Computed values

| Formula | Space group | System | expt. | Functional | Remark | Result |
|---|---|---|---|---|---|---|
| YScInN3 | P4/nmm | (100) surface, 9.9 Å film | - | HSE06 hybrid DFT | - | theoretical direct band gap 1.519 eV |
| Al₅P₂Sb₃ | R3m, #160 | - | - | HSE06 hybrid DFT | - | theoretical direct band gap 1.013 eV |
| CuAsO₄ | I4₁md, #109 | (110) facet, 4.5 Å thick | - | r2SCAN meta-GGA | - | theoretical direct band gap 1.060 eV |
| beryllium cadmium selenide BeCdSe₂ | Pna2₁, #33 | (100) facet, 16.8 Å thick | - | HISS | - | theoretical direct band gap 3.284 eV |
| strontium tin sulfide SrSnS₂ | Cm, #8 | (010) facet, 5.9 Å thick | - | optB86b-vdW | - | theoretical direct band gap 1.793 eV |
| Ga₂BAs₂Sb | Imm2, #44 | - | - | HSEsol+SOC | - | theoretical direct band gap 1.597 eV; directionally averaged hole effective mass (harmonic mean) 0.145 m₀ |
| MgH2OCl2 | Pnma | (100) surface, 8.8 Å film | - | HSE06 hybrid DFT | - | theoretical direct band gap 6.313 eV |
| scheelite-type YVO₄ | - | (101) facet, 13.7 Å thick | bulk YVO4 (I41/amd): band gap 3.8 eV | r2SCAN meta-GGA | - | theoretical direct band gap 3.342 eV |
| calcium bismuth oxide CaBi₂O₄ | Fdd2, #43 | (010) facet, 8.9 Å thick | - | HSE06 hybrid DFT | - | theoretical direct band gap 3.398 eV |
| lithium gold sulfide LiAuS₂ | C2/m, #12 | (110) facet, 12.6 Å thick | - | HSE06 hybrid DFT | - | theoretical direct band gap 1.591 eV |
| ScPb2BiO6 | P21/c | (010) surface, 5.8 Å film | - | HISS+SOC | - | theoretical direct band gap 3.417 eV |
| tin sulfide SnS | Cmc2₁, #36 | 2D sheet, 3-layer-thick film | bulk SnS (orthorhombic, Pnma): smallest direct gap 1.3 eV (approximate) | HSE06 hybrid DFT | - | theoretical direct band gap 1.857 eV |
| B4CO4 | I-4 | (110) surface, 4.0 Å film | - | r2SCAN meta-GGA | - | theoretical direct band gap 4.608 eV |
| AgHS | Ama2, #40 | - | - | HSE06 hybrid DFT | doubtful: it relaxed to a cell whose proportions differ from the given one's by over 8% | theoretical direct band gap 1.911 eV |
| potassium lithium fluoride KLi₂F₃ | I4/mmm, #139 | - | - | DFT (PBEsol) | - | theoretical direct band gap 7.192 eV |
| Sn₂S₃Te | C2/m, #12 | 2D sheet, 1-layer slab | - | HSE03 | - | theoretical direct band gap 1.155 eV |
| CuAsSe₂ | Pnma, #62 | 2D sheet, 1-layer slab | - | TASK | - | theoretical direct band gap 0.187 eV |
| FrLi2As | - | (010) film, about 14 Å thick (on the ordered crystal's own axes), with Ag for the outermost Li | - | HSE06 hybrid DFT | - | theoretical direct band gap 1.047 eV |
| magnesium cadmium telluride Mg₂Cd₃Te₅ | C2, #5 | - | Cd0.6Mg0.4Te (alloy, F-43m): band gap 2.35 eV (film, 5 K) | TM | - | theoretical direct band gap 1.616 eV |
| BaPo | Fm-3m | (110) surface, 10.0 Å film | - | HSE06 hybrid DFT | - | theoretical direct band gap 2.152 eV |
| magnesium mercury telluride MgHg₂Te₃ | Imm2, #44 | (010) facet, 6.9 Å thick | - | HSE06 hybrid DFT | - | theoretical direct band gap 1.977 eV |
| In5Cl3I2 | C2/m | (100) surface, 6.3 Å film | - | HSE06 hybrid DFT | - | theoretical direct band gap 2.574 eV |
| lead cadmium sulfide Pb₃CdS₄ | Imm2, #44 | (100) facet, 4.1 Å thick | - | HSE12+SOC | - | theoretical direct band gap 2.977 eV |
| In₃Al₂As₄Sb | Imm2, #44 | (010) facet, 8.5 Å thick | - | mTASK | - | theoretical direct band gap 1.773 eV |
| calcium gold bismuth selenide CaAuBiSe₃ | P2₁/m, #11 | (010) facet, 4.0 Å thick | - | HSE06 hybrid DFT | - | theoretical direct band gap 2.089 eV |
| magnesium copper selenide MgCu₂Se₂ | - | (112̄0) thin film, film thickness ~8 Å, plane indexed on the ordered lattice, S replacing the outermost Se atoms | - | HSE12 | - | theoretical direct band gap 2.314 eV |
| Na2TiO3 | C2/c | (001) surface, 7.5 Å film | - | HSE12s | - | theoretical direct band gap 5.062 eV |
| Al₃BNP₃ | Cm, #8 | (010) facet, 5.2 Å thick | - | HSE12 | - | theoretical direct band gap 1.141 eV |
| LuMoO4Cl | P-1 | (001) surface, 13.0 Å film | - | HISS+SOC | - | theoretical direct band gap 4.303 eV |
| CoPSe | P2₁/c, #14 | (100) facet, 11.1 Å thick | - | HSE06 hybrid DFT | - | theoretical direct band gap 1.364 eV |
| cadmium mercury sulfide CdHg₂S₃ | I4̄m2, #119 | (100) facet, 4.1 Å thick | - | HSE06 hybrid DFT | - | theoretical direct band gap 2.277 eV |
| Tl₂HSBr | P2₁/m, #11 | (100) facet, 6.0 Å thick | - | DFT-LDA | - | theoretical direct band gap 2.123 eV |